Simulation summary

formula  space group  functional  volume per atom [Å^3/atom]  measured
Gd2Lu3P4  R-3m  r²SCAN+rVV10  23  -
delafossite CuTaN2  R-3m, rhombohedral  r²SCAN+rVV10  12  volume = 12.38 Å³/atom (293 K, diffraction)
SrAlSiH  P3m1, trigonal  DFT (r2SCAN)  19  -
Sr2LaFe2O7  I4/mmm, tetragonal  DFT (r2SCAN)  13  -
WSe3Br6  P-1, triclinic  r²SCAN+rVV10  30  -
HfO(OH)Cl  P3m1  DFT (r2SCAN)  13  -
KMn(SeO4)2  P-1  DFT (r2SCAN)  15  -
NaY(CO3)2  P-31c, trigonal  DFT (r2SCAN)  12  -
LiFeO2  I-42d, tetragonal  r²SCAN+U  11  -
Na2Ti2TeO8  P43212  r²SCAN+rVV10  13  -
NaCl-type TlBr  -  DFT (PBE)  39  TlBr (Pm-3m): volume = 31.52 Å³/atom (diffraction)
TmPt  Pm-3m, cubic  DFT (PBE)  20  -
Rb3Sb7  R3m, rhombohedral  r²SCAN+rVV10  41  -
Co3O2(BO3)  P2/m, monoclinic  r²SCAN+U  9  Co3O2(BO3) (Pbam): volume = 9.47 Å³/atom (diffraction)
LiYSiO4  P21/c, monoclinic  DFT (r2SCAN)  12  -
Ba2RuO3(BO3)  R3m, rhombohedral  DFT (r2SCAN)  14  -
K2MgCoF6  P4/mmm, tetragonal  r²SCAN+U  13  -
LaLuSe3  Cmcm, orthorhombic  r²SCAN+rVV10  27  -
Li4Mn5O9  P1  DFT (r2SCAN)  9  -
RbNiO3  P63/mmc, hexagonal  DFT (r2SCAN)  15  -
Na2LiAl3P4  P-4m2, tetragonal  hybrid DFT (HSE06)  19  -
MnAg4  P-3m1  DFT (r2SCAN)  17  -
CoB2  Fm-3m, cubic  DFT (PBE)  8  -
PtPoO4  C2/m, monoclinic  r²SCAN+rVV10  14  -